Within rigid-ion Morse (force field), Ba3SnTi2O9 (space group P4/mmm) is found to have an elastic modulus C$_{44}$ of 117.6 GPa, an isotropic Poisson ratio (VRH) of 0.261, a longitudinal acoustic velocity (polycrystalline average) of 6.596 km/s, a polycrystalline shear wave velocity of 3.753 km/s and a θ$_D$^el of 525.1 K.
Within GGA-PBE, Sn$_2$SbS$_2$I$_3$ (space group Cmc2$_1$, No. 36) (remark: doubtful: it includes the strain energy of another functional's geometry) is found to have a formation energy of -0.4 eV/atom.
Within GGA-PBEsol, LuBiAl2O6 (space group P4/mmm) is found to have a formation energy of -2.7 eV/atom.
Within LDA, WSbF (space group P$\bar{6}$m2, No. 187) (at p = 1 GPa) is found to have a density of electronic states g(E) within roughly 0.2 eV on either side of the Fermi level of 1.072 states/eV per atom.
Within GGA-PBE, Ge$_5$C (space group Imm2, No. 44) is found to have a density of electronic states g(E) within roughly 0.2 eV on either side of the Fermi level of 0.080 states/eV per atom.
Within LDA, Al$_2$AsBi (space group P3m1, No. 156) (constrained to the Al$_2$AsSb lattice) (remark: doubtful) is found to have an elastic modulus C$_{44}$ of 24.35 GPa, an isotropic Poisson ratio (VRH) of 0.313, a longitudinal acoustic velocity (polycrystalline average) of 4.383 km/s, a polycrystalline shear wave velocity of 2.285 km/s and a θ$_D$^el of 259.4 K.
Within HSE06@PBE, YGaAl2N4 (space group P-42m) (-1% uniaxial strain along [001]) is found to have a theoretical direct band gap of 3.809 eV.
Within PW91, Cu2NiSn (space group Amm2) (+2% biaxial strain in the (001) plane) is found to have a density of electronic states g(E) within roughly 0.2 eV on either side of the Fermi level of 0.431 states/eV per atom.
Ba4AlSn3 (space group Pmm2) (+2.4% biaxial strain in the (001) plane) was studied in GGA-PBE, where its maximum first-shell bond length around tin equals 3.020 Å and its lattice strain perpendicular to the (001) planes equals -1.633 %.
Within vdW-DF-cx, CaMnSe3 (space group I4/m) (remark: not the ground state; doubtful: it includes the strain energy of another functional's geometry) is found to have a formation energy of -1.0 eV/atom.
ordered YGaAl$_{0.5}$In$_{0.5}$N$_3$ (space group P1, No. 1) was studied in r²SCAN, where its hole effective mass (harmonic mean over directions) equals 1.511 m_0.
Within r²SCAN, hexagonal SnPt (uniaxial strain ∥ [0001]: -0.5%) is found to have an a of 4.147 Å, a c lattice constant of 5.454 Å, a crystallographic density D$_x$ of 12.83 g/cm3, an average distance from each atom to its closest neighbor of 2.741 Å, a shortest Sn–neighbor distance in the first coordination shell of 2.755 Å and a maximum first-shell bond length around tin of 2.755 Å. As measured, unstrained SnPt (NiAs type, P63/mmc) has a = 4.103, c = 5.428 Å. As measured, unstrained SnPt (niggliite, nickeline group, P63/mmc) has a density of 13.18 g/cm³.
Within HSE06@PBE, an isolated sheet of ordered In$_{0.5}$Ga$_{0.5}$Te is found to have a theoretical direct band gap of 1.856 eV.
Within GGA-PBE, ordered Zr$_{0.5}$Ti$_{0.5}$Si$_{0.5}$Ge$_{0.5}$ (space group Pm, No. 6) (at p = 9 GPa) is found to have a volume of 16 Å³ per atom.
Mn6AgZnN2 (space group P4/mmm) (+3% uniaxial strain along [110]) was studied in LDA, where its average lateral strain equals -0.905 %.
HfZr3O8 (space group Pmm2) (-1.6% biaxial strain in the (100) plane) was studied in optB88-vdW, where its theoretical E$_g$ equals 4.1 eV.
B2 ScRu (space group Pm-3m) (at 16 GPa) was studied in TPSS, where its density of electronic states g(E) within roughly 0.2 eV on either side of the Fermi level equals 0.731 states/eV per atom and its mean Fermi velocity ⟨v$_F$⟩ equals 6.138 10⁵ m/s.
Within r²SCAN, Cd$_3$Se$_2$Te (space group P$\bar{3}$m1, No. 164) is found to have a crystallographic density D$_x$ of 6.978 g/cm3, an average distance from each atom to its closest neighbor of 2.887 Å, an a of 4.103 Å, a c lattice constant of 10.16 Å and an avg. NN distance at the Cd site (6 neighbors) of 2.914 Å.
TiV2Si2C5 (space group R3m) (on the lattice of TiMo2Si2C5) was studied in optB86b-vdW, where its total magnetic moment per atom equals 0.0 μB per atom.
Within GGA-PBEsol, Cd4S2TeSe (space group Amm2) is found to have an energy difference ΔE with respect to the Pm arrangement having 46% dissimilar-atom pairs of 13.32 meV/atom.
Within GGA-PBE, cubic strontium titanium oxide (space group Pm$\bar{3}$m, No. 221) (constrained to the BaTiO$_3$ lattice) (remark: without LO-TO splitting) is found to have an ω$_{max}$(Γ) of 456 cm^-1. As measured, unstrained SrTiO3 (cubic perovskite, Pm-3m) has a highest zone-centre phonon of 546 cm⁻¹ (earlier experimental reports).
Within PET-OMAD-S (machine-learned potential), MoV$_4$Ta (space group F$\bar{4}$3m, No. 216) is found to have an arithmetic mean of the Voigt and Reuss shear moduli of 60.61 GPa, a polycrystalline Young's modulus (Hill) of 164.6 GPa, an elastic modulus C$_{11}$ of 285.9 GPa, an elastic modulus C$_{12}$ of 147.4 GPa and an elastic modulus C$_{44}$ of 55.44 GPa.
TaSi2 (space group Fm-3m) was studied in GGA-PBEsol, where its density of electronic states g(E) within roughly 0.2 eV on either side of the Fermi level equals 0.718 states/eV per atom and its E − E(MoSi$_2$-type) equals 896.0 meV/atom.
Within GGA-PBE, Au3Zn2 (space group R-3m) (remark: doubtful) is found to have a density of electronic states g(E) within roughly 0.2 eV on either side of the Fermi level of 0.290 states/eV per atom.
HfWNb2O8 (space group Cmm2) (on the lattice of HfWTi2O8) was studied in GGA-PBEsol, where its average distance from each atom to its closest neighbor equals 1.961 Å and its avg. NN distance at the Nb site (6 neighbors) equals 2.018 Å.
Within GGA-PBEsol, ordered Mg$_{0.2}$Cd$_{0.8}$O (space group P6$_3$mc, No. 186) is found to have an a of 3.530 Å, a c lattice constant of 28.55 Å, a crystallographic density D$_x$ of 5.971 g/cm3, an average distance from each atom to its closest neighbor of 2.124 Å, a shortest O–neighbor distance in the first coordination shell of 1.957 Å and a maximum first-shell bond length around oxygen of 2.207 Å.
Within MACE-MPA-0 (machine-learned potential), ordered In$_{0.5}$Ga$_{0.5}$AlO$_3$ (space group R3, No. 146) is found to have a volume of 10 Å³ per atom.
TaInS$_2$Se$_2$ (space group Pm, No. 6) was studied in r²SCAN+rVV10 (remark: doubtful: the gap is so narrow that the bands may be inverted), where its hole effective mass (harmonic mean over directions) equals 0.383 m_0.
Within GGA-PBEsol, rock-salt sodium fluoride (space group Fm$\bar{3}$m, No. 225) is found to have a crystallographic density D$_x$ of 2.812 g/cm3, an average distance from each atom to its closest neighbor of 2.314 Å, an a of 4.629 Å and an avg. NN distance at the Na site (6 neighbors) of 2.314 Å. As measured, NaF (Fm-3m) has a density of 2.78 g/cm³ (villiaumite) and a = 4.62 Å (298 K, x-ray diffraction).
Within GGA-PBE, ordered Sc$_{0.25}$Ga$_{0.5}$Al$_{0.25}$N (space group P3m1, No. 156) (at p = 8 GPa) is found to have a volume change of -4.379 %.
Within GLLB-SC, zinc-blende GaAs (space group F-43m) is found to have a theoretical E$_g$ of 1.0 eV. In experiments on it, the band gap is 1.42 eV (zincblende, 300 K, spectroscopic ellipsometry).
Within GW (G0W0@PBE), Li2O (space group Fm-3m) (+2.4% biaxial strain in the (110) plane) is found to have a theoretical E$_g$ of 7.2 eV. When unstrained Li2O (Fm-3m) is measured, the band gap is 8.0 eV (single crystal).